Calculated properties

When C49-TiSi2 is calculated with r2SCAN+D3(BJ), the mean density of states in a window of roughly ±0.2 eV centred on E_F is 0.241 states/eV per atom.

When the magnesium lead tin selenide MgPb2SnSe4 (space group P2/m) is calculated with DFT-r2SCAN, the cell volume per atom is 26.7 Å³/atom.

When In6N2P2SbAs (space group P1) is calculated with DFT (LDA), the mean density of states in a window of roughly ±0.4 eV centred on E_F is 0.088 states/eV per atom.

When CaPtSiGe2 (space group I4mm) is calculated with MS0, the calculated E_gap is 0.00 eV.

We ran DFT-PBEsol on intermetallic TiNbRu (space group I4mm) and found that its Debye temperature from elastic constants is 454.5 K.

When V2CGe (space group C2/m) is calculated with SevenNet-0 (machine-learned potential) (remark: doubtful: the cell is unstable against strain in DFT), the isotropic shear modulus μ (Hill approximation) is 40.76 GPa, the E_VRH is 113.5 GPa, the Poisson's ratio (Hill) is 0.392, the aggregate compressional wave velocity V_P is 5.972 km s⁻¹, the aggregate shear-wave velocity V_S is 2.515 km s⁻¹ and the Debye temperature from elastic constants is 369.6 K.

When the cobalt niobium silicide Co2NbSi2 (space group I4/mmm) is calculated with DFT-PBEsol, the formation energy per atom is -0.63 eV atom⁻¹.

When the scandium zirconium nitride Sc2ZrN3 (space group P-3m1) is calculated with r2SCAN+SOC, the formation energy per atom is -2.15 eV atom⁻¹.

When intermetallic MgIrZn (space group I4mm) is calculated with DFT-PBEsol, the mean ρ_0 × λ over crystal directions is 14.23 10⁻¹⁶ Ω m², the basal-plane resistivity scaling figure of merit (ρ_0λ) is 15.76 10⁻¹⁶ Ω m², the ρ_0 × λ (∥ c) is 11.91 10⁻¹⁶ Ω m², the Poisson's ratio (Hill) is 0.268, the aggregate compressional wave velocity V_P is 4.374 km s⁻¹ and the aggregate shear-wave velocity V_S is 2.463 km s⁻¹.

We ran PET-OMAD-S (machine-learned potential) on palladinite (PdO) (remark: without LO-TO splitting) and found that its highest Γ-point phonon frequency is 623 cm⁻¹. Experimentally, it has a highest zone-centre phonon of 651 cm⁻¹ (single crystal, polarized Raman scattering).

We ran DFT-PBEsol on the barium ruthenium phosphide BaRuP (space group P4/nmm) and found that its cell volume per atom is 26.2 Å³/atom.

When intermetallic TiCoIrAl (space group Pmmm) (with the lattice vectors of TiCoNiAl) is calculated with LAK, the mean density of states in a window of roughly ±0.2 eV centred on E_F is 0.286 states/eV per atom, the Fermi-surface average of v_F is 4.527 10⁵ m/s, the spin polarization near the Fermi level is 85.72 % and the largest atomic spin magnetic moment is 1.281 μ_B.